Simulation summary

LDA predicts that FeCoSi4 (R-3m) (+2.4% biaxial strain in the (0001) plane) has a D(E) averaged from about 0.2 eV below to about 0.2 eV above EF of 0.572 states/eV per atom.
LDA gives bct elemental tin (I4/mmm) a cell volume per atom of 26 Å³/atom. Experiment gives it a volume of 29.51 Å³/atom (diffraction).
PBEsol predicts that Mg2HgZnSe4 (P4mm) has a lowest optical-branch frequency at the BZ center (negative for an imaginary mode) of -44.88 cm^-1.
PW91 predicts that HgMg2S2Se (Imm2) has an enthalpy of formation of -1.1 eV per atom.
MACE-MPA-0 (machine-learned potential) predicts that CrTi5ZrN7 (I4mm) has an enthalpy of formation of -1.5 eV per atom.
PET-OMat-S (machine-learned potential) predicts that Co2PtNiSi4 (Pm) (+1% equibiaxial strain in (010)) has a cell volume per atom of 13 Å³/atom.
revTPSS gives fluorite cadmium(II) fluoride a cell volume per atom of 13 Å³/atom. Experimentally, CdF2 (Fm-3m) has a volume of 13.03 Å³/atom (diffraction).
HSE06@PBE predicts that WMoSe4 (P-3m1) (external pressure of 3 GPa) has a calculated direct gap Eg,dir of 1.990 eV. Experiment gives WMoSe4 (alloy, P63/mmc) at ambient pressure a smallest direct gap of 1.6 eV (80 K, reflectance).
PBE gives CuZnSSe (P3m1) (+1% equibiaxial strain in (10-10)) a lattice parameter c of 6.600 Å, a density of 4.799 g/cm³, a mean nearest-neighbour (NN) spacing of 2.340 Å, a minimum first-shell distance around S of 2.310 Å, a first-shell S bond distance (max.) of 2.349 Å and a strain perpendicular to the (10-10) plane of -1.067 %.
HSE06@PBE predicts that a two-dimensional structure of hafnium dioxide (HfO2) has a calculated direct gap Eg,dir of 6.943 eV.
PBE+D3(BJ) predicts that NbWMo2S8 (Pmm2) has an enthalpy of formation of -1.0 eV per atom.
r²SCAN gives HfGe2Si3N8 (C2) (-2% equibiaxial strain in (001)) (remark: doubtful) a directional harmonic mean hole mass ⟨1/mh*⟩⁻¹ of 1.455 m_e.
PBEsol predicts that TiTa2Co9 (P4/mmm) (at 5 GPa) has a D(E) averaged from about 0.4 eV below to about 0.4 eV above EF of 1.115 states/eV per atom.
PBEsol gives Si3Ge3N8 (Pm) (-2.25% equibiaxial strain in (001)) a first-shell N bond distance (max.) of 1.845 Å and a strain perpendicular to the (001) plane of 1.731 %.
SevenNet-l3i5 (machine-learned potential) predicts that Pb2ZrTiO6 (Fm-3m) has an enthalpy of formation of -2.3 eV per atom.
PBEsol gives Te5Se7 (P1) (+1% biaxial strain in the (001) plane) an energy difference ΔE with respect to the unstrained lattice of 0.905 meV per atom and an average in-plane stress (σxx + σyy)/2 (tensile > 0) of 0.644 GPa.